Simulation summary

Crystal, Space group, System, Theory, Remark, Result, experiment
HfSb2, P4/nmm, -, vdW-DF, -, V/N 26 Å³/atom, HfSb2 (Pnnm): volume 24.00 Å³/atom (diffraction)
ordered Si0.5Ge0.5, P21, 2:2 superlattice, hybrid DFT (HSE06), -, average bond length from Ge to its 4 closest atoms 2.456 angstrom; average bond length from Si to its 4 closest atoms 2.398 angstrom, -
hcp copper, -, -, DFT (PBEsol), -, mean density of states in a window of roughly ±0.4 eV centred on E_F 0.315 states/eV per atom, -
chalcopyrite zinc silicon arsenide, -, -, hybrid DFT (HSE06), -, m_e* 0.34 m_e, -
orthorhombic PtSi, Pnma, -, HSEsol, -, theoretical bandgap energy 0.0 eV, "band gap 0 eV (B31, a metal, no gap)"
AlSnGaNi2, P2/m, 1:1 superlattice, HSE12s, -, V/N 15 Å³/atom, -
AuAgSr4O4F2, C2/m, -, hybrid DFT (HSE06), doubtful, hole conductivity effective mass (directional harmonic mean) 8.499 m_e, -
IrGe, Pnma, -, hybrid DFT (HSE06), -, mean density of states in a window of roughly ±0.4 eV centred on E_F 0.380 states/eV per atom, -